Simulation summary

GGA-PBEsol gives a Vac_Se⁰ center (site 2 of 3) in monoclinic Cr₇Se₈ [C2/m, no. 12] (periodic cell with 30 atoms) a density of states N(E) averaged over approximately EF ± 0.4 eV of 0.577 states/eV per atom, a near-EF spin polarization of 5.65 %, a net μ_spin per cell of 8.159 μB and a max. atomic spin moment ms of 3.508 μB.
GGA-PBEsol predicts that a Si_Ga center (site 1 of 3) in tetragonal Sr₂PtPd₃Ga₄ [P4̄m2, no. 115] (sublattice concentration 1/16) has a density of states N(E) averaged over approximately EF ± 0.4 eV of 0.513 states/eV per atom.
MACE-MPA-0 (machine-learned potential) predicts that orthorhombic La₂PbO₅ [Pbam, no. 55] has a θD from elastic constants of 342.6 K.
r2SCAN+rVV10 predicts that an Arᵢ⁰ center in trigonal MnNiSe₂ [P3̄m1, no. 164] (periodic cell with 36 atoms) (remark: doubtful) has a density of states N(E) averaged over approximately EF ± 0.4 eV of 0.249 states/eV per atom, a near-EF spin polarization of 15.02 % and a max. atomic spin moment ms of 4.351 μB.
B3LYP gives LiMnO2 [Fddd] a theoretical largest energy gap near the Fermi level of 3.795 eV, a theoretical highest occupied to lowest unoccupied eigenvalue gap of 3.795 eV and a max. atomic spin moment ms of 3.397 μB. Experiment gives LiMnO2 (Pmmn) an ordered moment of 3.69 μB (for Mn, 11 K, neutron powder diffraction).
vdW-DF3-opt2 gives an orthorhombic SnGe₂(110) slab [Imma, no. 74] (9.9 Å thick hydrogen-passivated film) (remark: doubtful: it includes the strain energy of another functional's geometry) a surface energy referenced to the bulk and molecular H₂ of 0.503 J/m^2.
HSE06 gives a rhombohedral BaRhPd₂Ga₄(112̄0) slab [R3̄m, no. 166] (film thickness 4.2 Å) an electron work function of 3.69 eV.
LDA predicts that tetragonal Ca₃Ag₂Zn [P4/mmm, no. 123] has a density of states N(E) averaged over approximately EF ± 0.4 eV of 0.693 states/eV per atom.
HSEsol gives a monoclinic Sc₆GeTe₅(010) slab [C2/m, no. 12] (film thickness 18.3 Å) a density of states N(E) averaged over approximately EF ± 0.2 eV of 0.493 states/eV per atom.
GGA-PBEsol predicts that Al substituting for B in RuB2 [Pmmn] (1 in 16) has a density of states N(E) averaged over approximately EF ± 0.4 eV of 0.272 states/eV per atom.
HSE06 gives a Sn_Ge center in cubic Y₄Ir₇Ge₆ [Im3̄m, no. 229] (16.7% Sn substitution) a density of states N(E) averaged over approximately EF ± 0.4 eV of 0.273 states/eV per atom.
GGA-PBEsol gives a neutral Al-on-Y antisite (next to 2 Al and 5 Ga) in Y4Ga3Al [Pmm2] (32-atom cell) a density of states N(E) averaged over approximately EF ± 0.4 eV of 0.804 states/eV per atom.
HSE06+D3 gives a sheet of MoSSe [Pmmn] (2 layers) a valence band maximum below the vacuum level of 5.76 eV.
GGA-PBEsol gives tetragonal Sc₄AsTe₄ [I4/m, no. 87] a θD from elastic constants of 283.9 K.
r²SCAN gives monoclinic Sc₂Ga₄AlInO₁₂ [C2, no. 5] a mass per unit volume of 5.092 g/cm3, an average distance from each atom to its closest neighbor of 1.882 Å, a lattice parameter a of 9.659 Å, a unit-cell parameter b of 9.053 Å, a length of lattice vector c of 5.308 Å and an interaxial angle β in the conventional cell of 99.17 deg.
r2SCAN+D3(BJ)-ATM predicts that orthorhombic germanium diarsenide [Pbam, no. 55] has a volume of 24.1 A^3/atom.
r²SCAN predicts that an orthorhombic Pt₃Ni₇(110) slab [Pmm2, no. 25] (film thickness 6.3 Å) has an average distance from each atom to its closest neighbor of 2.481 Å, a film thickness (nucleus to nucleus) of 4.337 Å and a shortest interatomic distance of 2.418 Å.
r²SCAN predicts that tetragonal La₄YSe₅ [I4/m, no. 87] has an E_form of -2.20 eV atom⁻¹.
HSE06 predicts that monoclinic In₃Ga₂Al₂Sb₇ [Cm, no. 8] has a theoretical largest energy gap near the Fermi level of 0.549 eV and a theoretical highest occupied to lowest unoccupied eigenvalue gap of 0.549 eV.
GGA-PBEsol predicts that a Vac_F⁰ center in trigonal RbNaPtF₆ [P312, no. 149] (periodic cell with 27 atoms) has a theoretical highest occupied to lowest unoccupied eigenvalue gap of 0.982 eV.
r²SCAN gives an Au_Pd⁰ center (site 1 of 5) in tetragonal Pd₁₂Au₃Bi [P4/mmm, no. 123] (periodic cell with 32 atoms) a mean outward displacement of first-shell atoms from the defect site of 0.017 Å and a maximum host-atom displacement of 0.028 Å.
HSE06 predicts that orthorhombic Al₂InGaP₃Sb [Amm2, no. 38] has a Voigt–Reuss–Hill shear modulus of 42.09 GPa, a Hill Young's modulus EH of 106.2 GPa, an energy relative to the composition-weighted average of In₃GaP₃Sb and Al₃GaP₃Sb in their Amm2 forms of -10.16 meV atom⁻¹, a polycrystalline Poisson's ratio ν (Hill average) of 0.262, a hardness (Vickers, empirical estimate) of 6.356 GPa and a polycrystalline P-wave velocity of 5.733 km s⁻¹.
r²SCAN gives triclinic K₂Al₂As₂O [P1̄, no. 2] a me* of 0.33 m0.
MS-PBEl predicts that a trigonal Mg₆PtAg₂(101̄0) slab [P3̄m1, no. 164] (film thickness 16.2 Å) (remark: doubtful: the cells may differ in a second way, such as a distortion that only some of them made, so their differences needn't come from the stated change) has a density of states N(E) averaged over approximately EF ± 0.2 eV of 0.407 states/eV per atom.